With PET-OMAD-S (machine-learned potential), we obtain for Sr3As2P (P-62m, No. 189) a volume per atom of 29.0 Å3/atom.

Calculations on Mo6B3C (Amm2, No. 38) with SevenNet-0 (machine-learned potential) yield a volume per atom of 11.6 Å3/atom.

With AM05, we obtain for La3Ga2 (I4/mmm, No. 139) a volume per atom of 26.9 Å3/atom.

With rVV10, we obtain for Li2ZrI6 (R-3) a volume per atom of 34.0 Å3/atom.

With r2SCAN+SOC, we obtain for IrRu2 (Immm, No. 71) a volume per atom of 13.8 Å3/atom.

With MS0, we obtain for AgHg2AlSe2S2 (Cm, No. 8) a volume per atom of 25.4 Å3/atom.

Calculations on CaIn2PbBr6 (R3, No. 146) (+3% uniaxial strain along [0001]) with r2SCAN meta-GGA yield a volume per atom of 37.4 Å3/atom.

Calculations on BaZnO2 (P3121, No. 152) with PET-OMat-S (machine-learned potential) yield a volume per atom of 17.6 Å3/atom. Measurements on BaZnO2 (P3121) find a volume of 17.00 Å³/atom (diffraction).

Calculations on TaPdSi (P-62m, No. 189) with r2SCAN meta-GGA yield a volume per atom of 15.0 Å3/atom.

Calculations on CsH2N (Cm, No. 8) (-1% biaxial strain in the (100) plane) with vdW-DF2 yield a volume per atom of 19.6 Å3/atom.

Calculations on Cd2Zn4S2TeSe3 (C2, No. 5) with DFT (PBEsol) yield a volume per atom of 24.0 Å3/atom.

Calculations on Mo2TiSi3 (Amm2, No. 38) (-0.75% uniaxial strain along [010]) with r2SCAN meta-GGA yield a volume per atom of 14.1 Å3/atom.

Calculations on AlBP2 (Pmn21, No. 31) with DFT (PBEsol) yield a volume per atom of 15.5 Å3/atom.

With WC, we obtain for HgScOSe (C2/m, No. 12) a volume per atom of 18.2 Å3/atom.

Calculations on NaAgAl2S2Te2 (C2, No. 5) with rMS-RPBEl yield a volume per atom of 27.7 Å3/atom.

Calculations on In5Cu (P-3m1, No. 164) with optPBE-vdW yield a volume per atom of 25.5 Å3/atom.